Compound; Space group; Case; Method; Average volume per atom [Å³ per atom]; observed
InGa2N3; Imm2; -; r2SCAN; 13; -
CoNiGeSi; P21; -; SevenNet-l3i5 (machine-learned potential); 12; -
ZrHfO4; No. 115; -; TPSS; 11; -
hexagonal-diamond Ge; -; -; MACE-MPA-0+D3(BJ) (machine-learned potential); 23; Ge (Fd-3m): volume = 22.63 Å³/atom (diffraction)
SnMgGe2O4; No. 107; external pressure of 2 GPa; LDA; 14; -
W2TiRuO8; Pm; -; PET-OMAD-S (machine-learned potential); 11; -
Ta2O5; No. 65; -; PET-MAD-S 1.6 (machine-learned potential); 14; Ta2O5 (Pmmm): volume = 12.73 Å³/atom (diffraction)
Ti3TaNb2C6; P2/m; -; PBEsol; 10; -
Ni6CoMn; No. 166; -; PET-OMat-S (machine-learned potential); 11; -
Bi2Sb2Se3Te3; No. 6; -; LDA; 29; -
BAlAs2; Pmn21; -; SevenNet-l3i5+D3(BJ) (machine-learned potential); 18; -
ScGe2SbTe5; No. 156; -3% (0001) biaxial strain; rev-vdW-DF2; 28; -
Ta3SbO10; No. 99; -; MACE-MPA-0 (machine-learned potential); 19; -
In2NP; P3m1; +0.8% uniaxial strain along [1-100]; PBEsol; 20; -
Cd5S3SeTe; No. 44; external pressure of 8 GPa; PET-OMat-S+D3(BJ) (machine-learned potential); 25; -
NbTaC2; No. 74; -; LDA; 11; -